Simulation summary

1. rock-salt MgSe in Fm-3m: PBEsol atomic volume 20.2 Å³ per atom
2. rhombohedral MgIn2 in R32, #155: LDA atomic volume 23.6 Å³ per atom
3. SnTiS2Se2 in P3m1: r2SCAN+rVV10 atomic volume 23.0 Å³ per atom
4. Nb2MoZn in P4/mmm, -1.5% uniaxial strain along [110]: BEEF-vdW atomic volume 16.6 Å³ per atom
5. monoclinic Ca3Pd6Sn2Pb in C2/m, #12: r2SCAN atomic volume 21.3 Å³ per atom
6. LuAlO3 in Imma: HSE06 atomic volume 10.0 Å³ per atom
7. rhombohedral Sc4PdNi2Cu in R-3m, #166, (10-10) plane strained biaxially by +1%: GAM atomic volume 17.7 Å³ per atom
8. tetragonal NaAcPb2Se4 in I4/mmm, #139: r2SCAN+rVV10 atomic volume 29.4 Å³ per atom
9. ScInGaN3 in P3m1: r2SCAN atomic volume 11.2 Å³ per atom
10. ferroelectric LiTaO3 in R3c, #161: B3LYP atomic volume 10.8 Å³ per atom; vs experiment: volume 10.57 Å³/atom (293 K, diffraction)
11. trigonal In2Al2AsSb3 in P3m1, #156: LAK atomic volume 32.1 Å³ per atom
12. hexagonal HfNi6Al in P-6m2, #187: HSE12 atomic volume 11.8 Å³ per atom